First-principles data

Task: estimate the r2SCAN result for ScZr (No. 187).
Answer: middle principal plasma frequency normalised by the highest 1, total solar absorptance of a smooth, flat surface 42 %, visible light transmittance of a film 10 nm thick 21 %, Q_LSP (−ε′/ε″) at 633 nm 0.05, reflectance R at λ = 633 nm 61 % and reflectance contrast between polarisations at 633 nm 9 points

Q: What does r²SCAN+rVV10 give for the (113) facet of SrGa2Se2S2 (No. 70)?
A: The γ_surf is 0.60 J/m^2.

Q: What does r2SCAN give for the (103) facet of Cu2HgO4 (No. 88)?
A: The γ_surf is 1.31 J/m^2.

Q: What does r2SCAN give for Cr8O21 (No. 2)?
A: The ρ is 3.09 g cm⁻³, the decomposition energy (negative if stable) is 25 meV/atom and the atomization energy per atom is 4.84 eV atom⁻¹.

Task: estimate the r2SCAN result for Zn2InPN4 (No. 31).
Answer: lattice thermal conductivity along the most conductive direction at 300 K (BTE, r2SCAN) 31.44 W m⁻¹ K⁻¹

Task: estimate the HSE06, on the structure from r²SCAN+rVV10 result for Sn2SeBr2 (No. 166).
Answer: electronic contribution to the relative permittivity at the HSE06 level 8.20

Task: estimate the r²SCAN, for the best-conducting or the mean polarisation result for HoNiO3 (No. 62) (remark: above a zero of ε1 at 0.89 eV that is too damped to count).
Answer: lowest plasmon energy for the most conductive or the average polarisation 12.92 eV

Task: estimate the r²SCAN+rVV10 result for the (011) facet of Fe5Al6 (No. 71).
Answer: γ_surf 2.12 J/m^2

Q: What does HSE06+D3 give for CeB2O4Cl (P-1)?
A: The volume per atom is 13.1 Å³/atom.
Measurements on it find a volume of 13.26 Å³/atom (diffraction).

Task: estimate the r²SCANh result for Mg3Fe3(PO4)4 (P1).
Answer: largest atomic magnetic moment 3.36 μ_B, saturation magnetisation μ_0M_s 0.00 T and energetic preference for ferromagnetism over the lowest-lying alternative ordering -2 meV per magnetic atom

Task: estimate the r2SCAN result for Ho2Fe3Al (No. 166).
Answer: bulk modulus B_0 88 GPa

Q: What does r2SCAN give for ordered BeTe0.6Se0.4 (No. 119)?
A: The lattice thermal conductivity along the most conductive direction at 300 K (BTE, r2SCAN) is 41.85 W m⁻¹ K⁻¹ and the r2SCAN isotope effect P = (κ_pure − κ_nat)/κ_nat on the lattice thermal conductivity at 300 K is 36.1 %.

Task: estimate the r2SCAN result for the (10-10) facet of Nb5Ge3B (No. 193).
Answer: workfunction 4.59 eV

Task: estimate the r²SCAN+rVV10 result for ZnIn2Se4 (I-4).
Answer: volume per atom 26.8 Å³/atom
In the lab, it shows a volume of 26.60 Å³/atom (diffraction).

Task: estimate the HSE06 result for Cd2MnTe3 (No. 44) (temperature: 300) (remark: without scattering by spins).
Answer: HSE06 BTE lattice thermal conductivity κ_L in the best-conducting direction at 300 K 6.19 W m⁻¹ K⁻¹, mean phonon thermal conductivity κ_ph at 300 K for isotopically pure material (Boltzmann transport, HSE06) 5.99 W m⁻¹ K⁻¹, lattice thermal conductivity κ_a at 300 K (Boltzmann transport, HSE06 hybrid functional) 5.52 W m⁻¹ K⁻¹, HSE06-BTE κ_l ∥ b at 300 K 6.19 W m⁻¹ K⁻¹ and HSE06 κ_ph(300 K) along the crystallographic c axis from the Peierls–Boltzmann equation 6.03 W m⁻¹ K⁻¹

Q: What does r2SCAN give for FeSn4 (No. 123) (spin polarisation off)?
A: The ρ is 7.78 g cm⁻³, the atomization energy per atom is 3.32 eV atom⁻¹ and the D(E_F) is 0.439 per eV per atom.